Task: estimate the DFT-HSE06 result for AgAlS$_{2}$ (silver aluminum sulfide) (P3m1).
Answer: volume 18.4 Å³/atom
As measured, AgAlS2 (P3m1) has a volume of 18.14 Å³/atom (diffraction).

Q: What does r²SCAN+SOC give for CFe$_{2}$SnW (P4/mmm)?
A: The density of states within about 0.2 eV of the Fermi level is 0.562 states/eV per atom, the largest spin moment on one atom is 2.303 μB and the largest orbital moment on one atom, in size is 0.074 μB.

Q: What does EAM (force field) give for CoPt5 (Amm2)?
A: The volume is 14.5 Å³/atom.

Q: What does PET-OMat-S (machine-learned potential) give for N$_{3}$NbTa$_{2}$ (P$\bar{6}$)?
A: The volume is 11.6 Å³/atom.

Task: estimate the HLE17 result for AlGaN$_{4}$Sc$_{2}$ (P4mm) (remark: doubtful).
Answer: electron effective mass 0.34 m_e

Task: estimate the DFT-r2SCAN result for gamma-NOTa ((100) in-plane biaxial strain of -1.6%) (remark: doubtful).
Answer: electron effective mass 0.66 m_e

Q: What does DFT-HSE06 give for C$_{4}$HfSi$_{2}$W (P3m1) (P3m1 ordering, 30% unlike pairs)?
A: The calculated band gap is 0.00 eV.

Q: What does DFT-r2SCAN give for Cs2KAg3O6 (C2/m) (remark: doubtful)?
A: The electron effective mass is 1.16 m_e.

Task: estimate the DFT (LDA) result for Ag$_{3}$HSe (Pm$\bar{3}$m).
Answer: bulk modulus 119 GPa

Task: estimate the DD-RSH-CAM result for C6H4S4 (P21/c).
Answer: calculated smallest direct gap 3.146 eV

Q: What does DFT (LDA) give for CsNa$_{2}$P (Fm$\bar{3}$m) (remark: without LO-TO splitting)?
A: The highest zone-center phonon is 151 cm-1.

Q: What does r²SCAN+rVV10 give for WSe$_{2}$ (tungsten diselenide) (P$\bar{6}$m2) (external pressure of 0.5 GPa)?
A: The calculated smallest direct gap is 1.629 eV.
In the lab, WSe2 (P63/mmc) at ambient pressure shows a smallest direct gap of 1.62 eV (300 K, piezoreflectance).